When TiAl (space group No. 51) is calculated with r2SCAN meta-GGA, the volume is 16.2 Å³ per atom. We ran r2SCAN meta-GGA on Ti8C5 (space group No. 166) and found that its volume is 12.4 Å³ per atom. We ran r2SCAN meta-GGA on YNiSn (space group No. 62) and found that its volume is 20.2 Å³ per atom. Experimentally, it has a volume of 20.23 Å³/atom (diffraction). We ran r2SCAN+rVV10 on HgGaTeSeI (space group No. 8) and found that its volume is 31.9 Å³ per atom. When SrCuO (space group No. 129) is calculated with r2SCAN meta-GGA, the volume is 16.2 Å³ per atom. We ran r2SCAN+U+rVV10 on FeAl2Br8 (space group No. 12) and found that its volume is 30.1 Å³ per atom. When BeCN2 (space group No. 36) is calculated with r2SCAN meta-GGA, the volume is 6.7 Å³ per atom. When Rb2PbCl6 (space group No. 225) is calculated with HSEsol, the volume is 29.7 Å³ per atom. Measurements on it find a volume of 29.63 Å³/atom (diffraction). We ran r2SCAN+rVV10 on InBS3 (space group No. 2) and found that its volume is 20.4 Å³ per atom. When CoFe3In3HfO12 (space group P63mc) is calculated with r2SCAN+U, the volume is 11.8 Å³ per atom. When Li2PoS3 (space group No. 15) is calculated with r2SCANh, the volume is 19.9 Å³ per atom. We ran r2SCAN meta-GGA on Fe5Pd (space group P4/mmm) and found that its volume is 12.4 Å³ per atom. When Ga2O2(SeO3) (space group No. 2) is calculated with r2SCAN+rVV10, the volume is 13.4 Å³ per atom. When LaAu3C3 (space group No. 166) is calculated with r2SCAN meta-GGA, the volume is 17.3 Å³ per atom. We ran r2SCAN meta-GGA on CoPd11Si4 (space group No. 6) and found that its volume is 14.3 Å³ per atom. When Cs4SnGe8 (space group I4mm) is calculated with r2SCAN meta-GGA, the volume is 38.7 Å³ per atom. We ran r2SCAN+U on La3FeAl2O9 (space group No. 165) and found that its volume is 11.3 Å³ per atom. When InTiO3 (space group P21/c) is calculated with r2SCAN+U, the volume is 13.6 Å³ per atom. When nickeline (NiAs) (space group P63/mmc) (no spin) is calculated with r2SCAN+rVV10, the volume is 13.9 Å³ per atom. As measured, NiAs (P63/mmc) has a volume of 14.07 Å³/atom (diffraction). We ran r2SCAN+rVV10 on Zr2SnO5 (space group No. 14) and found that its volume is 13.1 Å³ per atom. We ran r2SCAN meta-GGA on Li2Mn2GaTe5 (space group No. 5) and found that its volume is 30.6 Å³ per atom. When Bi2WTe5 (space group No. 143) is calculated with r2SCAN+rVV10, the volume is 32.3 Å³ per atom. When BaPbCr2O5 (space group No. 3) is calculated with r2SCAN+U, the volume is 15.2 Å³ per atom. When Na4MoSe5 (space group No. 2) is calculated with r2SCAN meta-GGA, the volume is 29.1 Å³ per atom.